Simulation summary

ordered Ga$_{0.5}$Al$_{0.5}$As (P3m1, trigonal), (0001) plane strained biaxially by -2.4%, remaining dimensions unchanged; GW (G0W0@PBE); calculated band gap E$_g$ 1.61 eV
cesium silver antimony chloride double perovskite (Fm-3m, cubic); PW91; calculated band gap E$_g$ 1.29 eV
LiO$_6$Ru$_2$Sc (I-42m, tetragonal); PBEsol; calculated band gap E$_g$ 0.00 eV
Na3RbF4 (Cmmm), Imma order with 42% unlike pairs; HSE06@PBE; calculated band gap E$_g$ 7.48 eV
N$_8$Si$_3$Zr$_3$ (R3, rhombohedral), uniaxial [0001] strain of +1%, laterally clamped; PBE; calculated band gap E$_g$ 2.43 eV
GeC5 (P3m1), +2.4% biaxial strain in the (0001) plane; HSE06 (remark: doubtful: the k-points may have missed a band edge, or a crossing of bands); calculated band gap E$_g$ 2.36 eV
Cl$_2$CoH$_4$O$_2$ (C2/m, monoclinic); HSE03; calculated band gap E$_g$ 4.14 eV
C$_2$VW (Pmm2, orthorhombic), +2% isotropic strain within the (001) plane; PBE; calculated band gap E$_g$ 0.00 eV
CHfNZr (P-6m2, hexagonal), -2% isotropic strain within the (0001) plane; AM05; calculated band gap E$_g$ 0.00 eV
silver sulfide (Ag$_2$S) (P2$_1$/m, monoclinic); PBEsol; calculated band gap E$_g$ 0.97 eV; vs measured: Ag2S (P21/c): band gap 1.14 eV
O$_4$Sn$_3$Zn (I4mm, tetragonal), uniaxial strain ∥ [001]: -2%; PBE+D3(BJ); calculated band gap E$_g$ 1.23 eV
zirconium disulfide (ZrS$_2$) (P2$_1$/c, monoclinic); PBE0@PBE; calculated band gap E$_g$ 2.18 eV; vs measured: ZrS2 (phase not stated): band gap 1.68 eV (single crystal, 298 K, indirect, E perpendicular to c, optical transmission)
AsC$_2$ClCo$_4$ (P-6m2, hexagonal), external pressure of 8 GPa; revTPSS; calculated band gap E$_g$ 0.00 eV
fluorite-type scandium dihydride (Fm-3m, cubic), +2% isotropic strain within the (001) plane; LDA; calculated band gap E$_g$ 0.00 eV
silver gallium telluride (AgGaTe$_2$) (R3m, rhombohedral); optB88-vdW; calculated band gap E$_g$ 0.00 eV; vs measured: AgGaTe2 (chalcopyrite, I-42d): band gap 1.32 eV (direct)
CaHf$_2$O$_6$Sr (P4/mmm, tetragonal); HSE06@PBE; calculated band gap E$_g$ 5.58 eV
GeHfN$_4$O$_2$Si$_2$ (P1, triclinic), at the lattice parameters of TiGeSi$_2$N$_4$O$_2$; HSE06; calculated band gap E$_g$ 5.19 eV
rock-salt zirconium nitride, uniaxial strain ∥ [001]: -2.4%; PBEsol; calculated band gap E$_g$ 0.00 eV; vs measured: unstrained ZrN (Fm-3m): band gap 0 eV (a metal, no gap)
W2MoReS8 (Cm); optB88-vdW; calculated band gap E$_g$ 0.00 eV
Ga6P5As (P3m1); PBEsol; calculated band gap E$_g$ 1.26 eV
iron oxychloride (FeOCl) (P2/c, monoclinic); LDA; calculated band gap E$_g$ 0.15 eV; vs measured: FeOCl (Pmmn): band gap 1.9 eV
h-boron nitride (P6$_3$/mmc, hexagonal), uniaxial strain ∥ [11-20]: +1%; GW (G0W0@PBE); calculated band gap E$_g$ 5.04 eV; vs measured: unstrained BN (hexagonal, P63/mmc): band gap 6.0 eV
In2GaAlO6 (R3, rhombohedral), +3% equibiaxial strain in (11-20), other strain components zero; PBEsol; calculated band gap E$_g$ 1.63 eV
Mo$_2$SeTe$_7$W$_2$ (P3m1, trigonal), -2% isotropic strain within the (0001) plane; rev-vdW-DF2; calculated band gap E$_g$ 0.50 eV